According to DFT (r2SCAN), Ca3PdGa3Sn2 (space group P-62m) has a mean Bader charge (Ca) of 1.35 e, a mean Bader charge (Pd) of -1.05 e, a mean Bader charge (Ga) of -0.19 e and a mean Bader charge (Sn) of -1.22 e. According to hybrid DFT (HSE06), PdSeO3 (space group Pnma) has a calculated least direct gap of 3.15 eV and a calculated band gap with spin-orbit coupling of 2.80 eV. Measurements on PdSeO3 (P21/m) find an optical gap of 2.71 eV (nanostructure, 2 layers, UV-vis absorption). At the DFT (r2SCAN) level, TaNiAl (space group Imma) shows a density of 10.7 g/cm³. At the DFT (r2SCAN) level, Ti6Al2O (space group P-3m1) shows a states at the Fermi level per eV per atom of its element (Ti 3d) of 0.89, a states at the Fermi level per eV per atom of its element (Al 3p) of 0.12 and a states at the Fermi level per eV per atom of its element (O 2p) of 0.055. According to DFT (r2SCAN), Pu2Ti2O5S2 (space group I4/mmm) has an interband ε2 (3 eV) of 1.6 and an interband ε2 (5 eV) of 6.8. According to DFT (r2SCAN), Y5Cu4Au (space group P4/mmm) has a colour CIELAB (L*) of 68, a colour CIELAB (a*) of 6, a colour CIELAB (b*) of 8 and a colour CIELAB (C*) of 10. At the r2SCAN+rVV10 level, AgSn2SbTe4 (space group P2/m) shows a resistivity times mean free path along worst axis of 78.5 ×10⁻¹⁶ Ω m². According to r2SCAN shifted to the HSE06 gap, CuTcF7 (space group C2/c) has a refractive index at long wavelengths of 1.68, an electronic permittivity of 2.82, a refractive index at 589 nm of 1.76, a birefringence at long wavelengths of 0.101, a birefringence at 589 nm of 0.146 and an onset of direct absorption at 1 per μm of 2.52 eV. According to DFT (r2SCAN), Ca3Zn3Te2O12 (space group Ia-3d) has a calculated least direct gap of 3.03 eV and a calculated band gap with spin-orbit coupling of 3.03 eV. At the DFT (r2SCAN) level, YNi2Ga5 (space group Immm) shows a field gradient Vzz (Y) of 7.32 ×10²¹ V/m², a field gradient's asymmetry (Y) of 0.09, a field gradient Vzz (Ni) of 0.70 ×10²¹ V/m², a field gradient's asymmetry (Ni) of 0.60, a quadrupole coupling size (Ni) of 2.73 MHz and a highest NQR line (Ni) of 1.45 MHz. At the hybrid DFT (HSE06) level, ScFeRh2Sb2 (space group Pmn21) shows a calculated band gap of 0.00 eV. According to hybrid DFT (HSE06), Ra2FePaO6 (space group Fm-3m) has a sizes of the largest moments within atomic spheres (Fe) of 4.09 μB. At the DFT (r2SCAN) level, MgSnP2O7 (space group P-1) shows a mean Bader basin volume (Mg) of 5.5 Å³, a mean Bader basin volume (Sn) of 19.5 Å³, a mean Bader basin volume (P) of 2.8 Å³ and a mean Bader basin volume (O) of 15.0 Å³. According to DFT (r2SCAN), SrMgZnSn2 (space group P4/nmm) has a states at the Fermi level per eV per atom of its element (Sr 4d) of 0.20, a states at the Fermi level per eV per atom of its element (Zn 3d) of 0.011, a states at the Fermi level per eV per atom of its element (Sn 5s) of 0.044 and a states at the Fermi level per eV per atom of its element (Sn 5p) of 0.39. At the r2SCAN+rVV10 level, ZnAu2GeTe4 (space group I-42m) shows an electrons per atom (filled shells, Ge 4p) of 2.4, an electrons per atom (filled shells, Te 5s) of 1.8, a band centre from the Fermi level (filled shells, Te 5s) of -12.03 eV, an electrons per atom (filled shells, Te 5p) of 4.5 and a band centre from the Fermi level (filled shells, Te 5p) of -3.53 eV. According to hybrid DFT (HSE06), CsSbO3 (space group R-3) has a calculated least direct gap of 4.57 eV, a calculated band gap with spin-orbit coupling of 4.38 eV and a calculated least direct gap with spin-orbit coupling of 4.55 eV.